Computed values

NiAs-type TiS (+2.25% biaxial strain in (0001), no Poisson relaxation) was studied in PW91, where its density of states within about 0.2 eV of the Fermi level equals 0.663 states/eV per atom and its mean Fermi velocity equals 2.704 10⁵ m/s. MnPtNi6 in P4/mmm was studied in DFT-PBE, where its density of states within about 0.2 eV of the Fermi level equals 1.469 states/eV per atom, its spin polarisation near the Fermi level equals -48.70 % and its largest spin moment on one atom equals 3.321 μB. Within WC, FeTi in Pm-3m is found to have a density of states within about 0.2 eV of the Fermi level of 0.288 states/eV per atom and a mean Fermi velocity of 4.788 10⁵ m/s. Within DFT-PBEsol, intermetallic NbMo in Pm-3m, cubic is found to have a density of states within about 0.2 eV of the Fermi level of 0.561 states/eV per atom, a mean Fermi velocity of 8.687 10⁵ m/s, a shear modulus (Hill average) of 87.97 GPa, a Young's modulus (Hill average) of 234.4 GPa, an energy relative to the R-3m structure of -397.8 meV/atom and a Poisson's ratio (Hill average) of 0.332. Within rSCAN, Co$_{3}$NiSi$_{4}$ (cobalt nickel silicide) in R3, rhombohedral is found to have a density of states within about 0.2 eV of the Fermi level of 0.375 states/eV per atom. intermetallic Fe$_{2}$Pt$_{2}$PdNi in Cm, monoclinic (+3.6% axial strain along [100] at fixed cross-section) was studied in DFT (LDA), where its density of states within about 0.2 eV of the Fermi level equals 0.966 states/eV per atom, its spin polarisation near the Fermi level equals -48.83 %, its largest spin moment on one atom equals 2.842 μB, its energy relative to the unstrained cell equals 17.31 meV/atom and its uniaxial stress, positive in tension equals 11.52 GPa. F1 Nb1 P1 in Cmmm, orthorhombic was studied in DFT-PBE, where its density of states within about 0.2 eV of the Fermi level equals 0.451 states/eV per atom. Within DFT-PBE, C1 Ge3 in P3m1, trigonal (under 12 GPa pressure) is found to have a density of states within about 0.2 eV of the Fermi level of 0.174 states/eV per atom. Within DFT-PBEsol, Li in Im-3m is found to have a density of states within about 0.2 eV of the Fermi level of 0.480 states/eV per atom, a mean Fermi velocity of 8.387 10⁵ m/s, a Drude plasma energy (mean over directions) of 6.714 eV and a resistivity times mean free path, ρλ (mean over directions) of 9.436 10⁻¹⁶ Ω m². When Li (Im-3m) is measured, the plasma energy is 6.4 eV (Drude fit to optical data). W3GeSi5 in Cm (+3% uniaxial strain along [010], other dimensions held) was studied in DFT (LDA) (remark: doubtful), where its density of states within about 0.2 eV of the Fermi level equals 0.101 states/eV per atom. Within DFT (LDA), C3 Ge2 Si5 in I-4m2, tetragonal ((001) plane strained biaxially by -1.5%) is found to have a density of states within about 0.2 eV of the Fermi level of 0.199 states/eV per atom. Within DFT (r2SCAN), TiSi2 in Fm-3m is found to have a density of states within about 0.2 eV of the Fermi level of 0.651 states/eV per atom, a mean Fermi velocity of 5.491 10⁵ m/s and a spin polarisation near the Fermi level of 31.88 %.